Formula	Space group	System	experiment	Method	Remark	Result
hafnium phosphide HfP	#225	(001) face, film thickness 15.7 Å	-	r2SCAN	-	D(E) averaged from about 0.2 eV below to about 0.2 eV above E_F 0.390 states/eV per atom
Pt3Se4Te2	P3m1	sheet, 2 layers	-	LDA	-	D(E) averaged from about 0.2 eV below to about 0.2 eV above E_F 0.307 states/eV per atom
nickel silicide Ni₂Si	#62	(100) face, film thickness 9.8 Å	-	PBEsol	-	D(E) averaged from about 0.2 eV below to about 0.2 eV above E_F 0.480 states/eV per atom
InBi	P4/nmm	(100) surface, 12.4 Å film	-	PBE	doubtful	D(E) averaged from about 0.2 eV below to about 0.2 eV above E_F 0.568 states/eV per atom
(100) NbPSe surface	#71	film thickness 8.6 Å	-	rev-vdW-DF2	-	D(E) averaged from about 0.2 eV below to about 0.2 eV above E_F 0.528 states/eV per atom
MoReS₃Se	#6	-	-	PBE+D3(BJ)	-	D(E) averaged from about 0.2 eV below to about 0.2 eV above E_F 0.454 states/eV per atom
CoTiO3	R-3	-	ordered moment = 3.08 μB (ilmenite, for Co, 1.5 K, neutron powder diffraction)	PBEsol	-	D(E) averaged from about 0.2 eV below to about 0.2 eV above E_F 0.662 states/eV per atom; spin polarisation in the vicinity of the Fermi level -100 %; maximum spin magnetic moment on a single atom 2.450 μ_B
hafnium tungsten oxide HfWO₄	#65	-	-	r2SCAN	-	D(E) averaged from about 0.2 eV below to about 0.2 eV above E_F 0.692 states/eV per atom
MgZrRuIn	P4mm	(110) surface, 4.6 Å film	-	PBEsol	-	D(E) averaged from about 0.2 eV below to about 0.2 eV above E_F 0.701 states/eV per atom
Li	-	(110) film, about 10 Å thick	-	r2SCAN	-	D(E) averaged from about 0.2 eV below to about 0.2 eV above E_F 0.466 states/eV per atom
intermetallic MoCu₂Al	#123	-	-	PBE	-	D(E) averaged from about 0.2 eV below to about 0.2 eV above E_F 0.309 states/eV per atom; average v_F 6.189 10⁵ m/s
intermetallic ScIr₃	-	(111)-oriented slab, approx. thickness 9 Å, Ti instead of the outermost Sc	-	PBE	-	D(E) averaged from about 0.2 eV below to about 0.2 eV above E_F 1.159 states/eV per atom